Compound	Space group	Method	Energy of formation [eV per atom]	experiment
CsK$_{2}$Ba$_{6}$Pt$_{5}$Zn$_{4}$GaC$_{12}$	P$\bar{6}$m2	r2SCAN+rVV10	-0.39	-
KBF4	P213	r²SCAN	-3.23	KBF4 (Pnma): formation enthalpy = -1881.5 kJ/mol (298 K)
In4AsP3	I-42m	r2SCAN+rVV10	-0.35	-
MgCl$_{2}$ (anhydrous magnesium chloride)	Pnnm	r²SCAN	-2.14	MgCl2 (R-3m): formation enthalpy = -641.32 kJ/mol (298.15 K)
Ti30WMo6N39	P3	r²SCAN	-1.62	-
ScTaB$_{3}$H	R$\bar{3}$m	r²SCAN	-0.80	-
PdSn$_{4}$	P3$_{1}$21	r²SCAN	-0.13	PdSn4 (Ccce): formation enthalpy = -135 kJ/mol
MgSnS2	Cmc21	HSE06+D3	-0.97	-
Ni$_{15}$CrSi$_{8}$O$_{32}$	C2/m	r2SCAN+U	-2.06	-
Ba$_{4}$Ce$_{2}$BiNbO$_{12}$	R$\bar{3}$	r²SCAN	-3.04	-
CaBi$_{2}$Se$_{4}$	Imma	r²SCAN	-0.92	-
Zr$_{3}$CoSi$_{3}$	Cmcm	r²SCAN	-0.91	-